DFT results

We ran r2SCAN+rVV10 on ilmenite-type MgTiO3 and found that its V/N is 10.2 Å³/atom. Experimentally, it has a volume of 10.25 Å³/atom (diffraction).
We ran PET-OMat-S (machine-learned potential) on ordered In0.4Ga0.6N [R3m] and found that its V/N is 13.5 Å³/atom.
We ran LDA on wurtzite InAs [P6_3mc] and found that its V/N is 27.6 Å³/atom. In experiments on InAs (F-43m), the volume is 27.79 Å³/atom (diffraction).
We ran PBEsol on K3B2Ta2NbO12 [Amm2] and found that its V/N is 13.1 Å³/atom.
We ran PBEsol on Ti12In2TlSn [P-6m2] (+2.25% strain applied along the [0001] axis) and found that its V/N is 17.7 Å³/atom.
When tetragonal PbTiO3 [P4mm] is calculated with r2SCAN+rVV10, the V/N is 12.4 Å³/atom. Experiment gives PbTiO3 (P4mm) a volume of 12.68 Å³/atom (298 K, diffraction).
We ran SevenNet-l3i5 (machine-learned potential) on LaYTa2O8 [P2] and found that its V/N is 13.4 Å³/atom.
We ran PBEsol on Ni2Ge [P6_3/mmc] (at a pressure of 10 GPa) and found that its V/N is 10.9 Å³/atom.
We ran LDA on ordered GaAs0.75P0.25 [Cm] and found that its V/N is 21.5 Å³/atom.
We ran SevenNet-0 (machine-learned potential) on Pb2ScNbO6 [Pmm2] and found that its V/N is 14.7 Å³/atom.
When TaNbW2C4 [P2/m] ((100)-plane biaxial strain: +0.5%) is calculated with PBE, the V/N is 10.9 Å³/atom.
When PdCrO2 [C2/m] is calculated with PBEsol, the V/N is 10.8 Å³/atom.
When ZnMnSeTe [R-3m] is calculated with PBE (remark: doubtful), the V/N is 22.2 Å³/atom.
When LuPdGe [P63mc] is calculated with PET-MAD-S 1.6 (machine-learned potential), the V/N is 18.6 Å³/atom.
We ran PBE on FeCo2Ni [Cmmm] and found that its V/N is 11.1 Å³/atom.
We ran MACE-MPA-0 (machine-learned potential) on HfNbS4 [I-4m2] (at a pressure of 5 GPa) and found that its V/N is 20.0 Å³/atom.
When fluorite-type Al2Cu [Fm-3m] is calculated with PBEsol, the V/N is 15.7 Å³/atom. In the lab, Al2Cu (I4/mcm) shows a volume of 14.96 Å³/atom (diffraction).
When ordered WSe0.25S1.75 [Cm] ((100)-plane biaxial strain: -2%) is calculated with GFN1-xTB (tight binding) (remark: doubtful: it relaxed to a cell whose proportions differ from the given one's by over 8%), the V/N is 16.7 Å³/atom.
When V3Pd5Pb2 [R-3m] is calculated with PBE, the V/N is 17.1 Å³/atom.
We ran PET-MAD-S 1.6+D3(BJ) (machine-learned potential) on ordered Ga0.75Al0.25As [Amm2] (at a pressure of 1.5 GPa) and found that its V/N is 22.0 Å³/atom.
We ran GFN1-xTB (tight binding) on monoclinic Ga2O3 ((100)-plane biaxial strain: +2%) and found that its V/N is 11.4 Å³/atom. Experimentally, unstrained Ga2O3 (C2/m) has a volume of 10.44 Å³/atom (273 K, diffraction).
When ScGaAl2N4 [Cm] (at a pressure of 2.5 GPa) is calculated with PBE, the V/N is 11.7 Å³/atom.
When ReSSe [R3m] is calculated with LDA, the V/N is 17.7 Å³/atom.
We ran PBEsol on CoAl3 [Pm-3m] and found that its V/N is 13.3 Å³/atom.